Q: What does LDA give for YNbCo (space group P4/nmm) (compare: mixture)?
A: The volume in LDA is 18.81 Å³ per atom and the formation energy in LDA is -0.183 eV per atom.

Q: What does LDA give for Zr2AgB3 (space group R-3m) (compare: mixture)?
A: The volume in LDA is 12.09 Å³ per atom and the formation energy in LDA is -0.791 eV per atom.

Task: estimate the LDA result for Pd₅NiBa₃ (space group P-3m1, no. 164) (compare: mixture).
Answer: volume in LDA 19.30 Å³ per atom and formation energy in LDA -0.538 eV per atom

Experiment gives BeNa2O2 (P21) a volume of 11.89 Å³/atom (diffraction).
Q: What does LDA give for BeNa₂O₂ (space group Ibam, no. 72) (compare: mixture)?
A: The volume in LDA is 9.71 Å³ per atom and the formation energy in LDA is -2.144 eV per atom.

Task: estimate the LDA result for CoFe₄Nb₂Zr (space group R3m, no. 160) (compare: mixture).
Answer: volume in LDA 12.74 Å³ per atom, formation energy in LDA -0.167 eV per atom and largest moment on an atom in LDA 0.81 μB

When Ni2Th (P6/mmm) is measured, the volume is 17.50 Å³/atom (diffraction).
Q: What does LDA give for AlB2-type Ni₂Th (compare: structure)?
A: The volume in LDA is 17.13 Å³ per atom and the formation energy in LDA is -0.407 eV per atom.

Q: What does LDA give for RaTl₂GeTe₄ (space group P-42₁c, no. 114) (compare: mixture)?
A: The volume in LDA is 32.70 Å³ per atom and the formation energy in LDA is -0.537 eV per atom.

Q: What does LDA give for AlRh₅Sc₂B₂ (space group P4/mbm, no. 127) (compare: elements)?
A: The volume in LDA is 12.58 Å³ per atom and the formation energy in LDA is -0.988 eV per atom.

Task: estimate the LDA result for Al₂Ga₂AuCu (space group P4mm, no. 99) (compare: mixture).
Answer: volume in LDA 16.45 Å³ per atom and formation energy in LDA -0.271 eV per atom

Experiment gives FeB2 (P6/mmm) a volume of 8.12 Å³/atom (diffraction).
Q: What does LDA give for FeB₂ (space group Pmmn, no. 59) (compare: mixture)?
A: The volume in LDA is 7.31 Å³ per atom, the formation energy in LDA is -0.330 eV per atom and the largest moment on an atom in LDA is 0.00 μB.

Task: estimate the LDA result for TaOs2 (space group I41/amd) (compare: mixture).
Answer: volume in LDA 14.85 Å³ per atom and formation energy in LDA -0.181 eV per atom

Task: estimate the LDA result for Ir₃Ni₂Th (space group P6/mmm, no. 191) (compare: mixture).
Answer: volume in LDA 15.44 Å³ per atom and formation energy in LDA -0.535 eV per atom

Q: What does LDA give for YPt7Al4 (space group I4/mmm) (compare: mixture)?
A: The volume in LDA is 14.81 Å³ per atom and the formation energy in LDA is -1.045 eV per atom.

As measured, Si3N4 (P63) has a formation enthalpy of -828 kJ/mol (powder, 298.15 K, fluorine combustion calorimetry). As measured, Si3N4 (P63/m) has a volume of 10.40 Å³/atom (295 K, diffraction).
Q: What does LDA give for willemite-II Si₃N₄ (space group I-43d, no. 220) (compare: structure)?
A: The volume in LDA is 9.42 Å³ per atom and the formation energy in LDA is -1.364 eV per atom.

Q: What does LDA give for Ir₂Ce (space group Fd-3m, no. 227) (compare: elements)?
A: The volume in LDA is 17.46 Å³ per atom, the formation energy in LDA is -0.719 eV per atom and the largest moment on an atom in LDA is 0.00 μB.

Q: What does LDA give for PdTi₂Hf₂ (space group I4/mmm, no. 139) (compare: mixture)?
A: The volume in LDA is 17.27 Å³ per atom, the formation energy in LDA is -0.286 eV per atom and the largest moment on an atom in LDA is 0.00 μB.

Q: What does LDA give for NiTa₂H₃ (space group Cc, no. 9) (compare: mixture)?
A: The volume in LDA is 8.50 Å³ per atom and the formation energy in LDA is -0.330 eV per atom.

Q: What does LDA give for LuLiO₂ (space group I4₁/amd, no. 141) (compare: structure)?
A: The volume in LDA is 11.28 Å³ per atom and the formation energy in LDA is -3.238 eV per atom.

When Bi2O3 (P-421c) is measured, the volume is 16.91 Å³/atom (diffraction). When Bi2O3 (P21/c) is measured, the formation enthalpy is -137.8 kcal/mol.
Q: What does LDA give for Bi₂O₃ (space group P6₃mc, no. 186) (compare: structure)?
A: The volume in LDA is 14.44 Å³ per atom and the formation energy in LDA is -1.429 eV per atom.

Experimentally, MgTe (P63mc) has a volume of 33.00 Å³/atom (diffraction). Experimentally, MgTe (wurtzite, P63mc) has a formation enthalpy of -209.2 kJ/mol, or -1.084 eV/atom (298 K).
Q: What does LDA give for MgTe (space group Pm-3n) (compare: structure)?
A: The volume in LDA is 40.15 Å³ per atom and the formation energy in LDA is -0.729 eV per atom.

Q: What does LDA give for Cs2KLi2I5 (space group Pnma) (compare: mixture)?
A: The volume in LDA is 36.85 Å³ per atom and the formation energy in LDA is -1.403 eV per atom.